{"compound": "BaLaMn2O6", "space_group": "R-3", "method": "PBE+U", "volume [Å³ per atom]": 13.2}
{"compound": "LiSc4Sn3", "space_group": "P-6c2", "method": "DFT (PBE)", "volume [Å³ per atom]": 23.0}
{"compound": "(SCl2)(POCl3)", "space_group": "P21/m", "method": "r2SCAN+D4", "volume [Å³ per atom]": 26.6}
{"compound": "Li2SiO3", "space_group": "C2/c", "method": "DFT (r2SCAN)", "volume [Å³ per atom]": 7.3, "lab value": "Li2SiO3 (Cmc21): volume = 9.84 Å³/atom (diffraction)"}
{"compound": "Ce2PtSi3", "space_group": "P6/mmm", "method": "DFT (r2SCAN)", "volume [Å³ per atom]": 21.0}
{"compound": "ZrGeTe4", "space_group": "Cmc21", "method": "r2SCAN+rVV10", "volume [Å³ per atom]": 30.0, "lab value": "volume = 29.04 Å³/atom (150 K, diffraction)"}
{"compound": "Tl4Ba3O5", "space_group": "P-3m1", "method": "r2SCAN+rVV10", "volume [Å³ per atom]": 22.1}
{"compound": "LiBaVO4", "space_group": "C2/m", "method": "DFT (r2SCAN)", "volume [Å³ per atom]": 14.2}
{"compound": "Cs2Ga2GeAs4", "space_group": "Ima2", "method": "DFT (r2SCAN)", "volume [Å³ per atom]": 29.9}
{"compound": "RbV2HTe2", "space_group": "P4/mmm", "method": "r2SCAN+rVV10", "volume [Å³ per atom]": 23.2}
{"compound": "RhGeAs", "space_group": "Pmn21", "method": "r2SCAN+rVV10", "volume [Å³ per atom]": 16.7}
{"compound": "KFeTe2", "space_group": "I-4m2", "method": "DFT (r2SCAN)", "volume [Å³ per atom]": 32.1}
{"compound": "LuF3", "space_group": "Pnma", "system": "no spin", "method": "DFT (r2SCAN)", "volume [Å³ per atom]": 11.6}
{"compound": "VO", "space_group": "P63/mmc", "method": "r2SCANh", "volume [Å³ per atom]": 9.8, "lab value": "VO (Fm-3m): volume = 8.57 Å³/atom (diffraction)"}
{"compound": "WCo2B3", "space_group": "P21/m", "method": "DFT (r2SCAN)", "volume [Å³ per atom]": 8.7}
{"compound": "CmCuPO", "space_group": "P4/nmm", "method": "DFT (r2SCAN)", "volume [Å³ per atom]": 15.8}
{"compound": "Ra2NiCoO6", "space_group": "R-3m", "method": "DFT (r2SCAN)", "volume [Å³ per atom]": 13.3}
{"compound": "α-Sr", "method": "DFT (r2SCAN)", "volume [Å³ per atom]": 57.2, "lab value": "volume = 56.32 Å³/atom (diffraction)"}
{"compound": "Mg2Cu", "space_group": "P6222", "method": "DFT (r2SCAN)", "volume [Å³ per atom]": 17.8, "lab value": "Mg2Cu (Fddd): volume = 18.22 Å³/atom (diffraction)"}
{"compound": "BaCdPb", "space_group": "P63mc", "method": "DFT (r2SCAN)", "volume [Å³ per atom]": 34.0}
{"compound": "EuPtAu", "space_group": "Pnma", "method": "DFT (PBE)", "volume [Å³ per atom]": 22.2}
{"compound": "YMgFe3Co", "space_group": "R3m", "method": "DFT (r2SCAN)", "volume [Å³ per atom]": 15.2}
{"compound": "NiAs-type IrSn", "space_group": "P63/mmc", "system": "no spin", "method": "DFT (r2SCAN)", "volume [Å³ per atom]": 19.4, "lab value": "IrSn (P63/mmc): volume = 19.05 Å³/atom (diffraction)"}
{"compound": "Ag3AsO4", "space_group": "P-43n", "method": "hybrid DFT (HSE06)", "volume [Å³ per atom]": 14.8, "lab value": "volume = 14.31 Å³/atom (diffraction)"}
{"compound": "Mn2Fe", "space_group": "P-3m1", "method": "DFT (r2SCAN)", "volume [Å³ per atom]": 13.2}
{"compound": "EuSeO4", "space_group": "I41/a", "method": "DFT (r2SCAN)", "volume [Å³ per atom]": 13.6}
{"compound": "NaPbBrF2", "space_group": "I4mm", "method": "r2SCAN+rVV10", "volume [Å³ per atom]": 19.4}
{"compound": "Cs2OsO4", "space_group": "P63/mcm", "method": "DFT (r2SCAN)", "volume [Å³ per atom]": 20.3}
{"compound": "Zr2CuZn3", "space_group": "P6/mmm", "method": "DFT (PBE)", "volume [Å³ per atom]": 16.9}
{"compound": "K3Fe2Te4F", "space_group": "Imm2", "method": "r2SCAN+rVV10", "volume [Å³ per atom]": 29.9}
{"compound": "PtTeSe", "space_group": "P3m1", "method": "r2SCAN+D3", "volume [Å³ per atom]": 22.5}
{"compound": "Cs2TeS2", "space_group": "Cmc21", "method": "DFT (PBE)", "volume [Å³ per atom]": 38.4}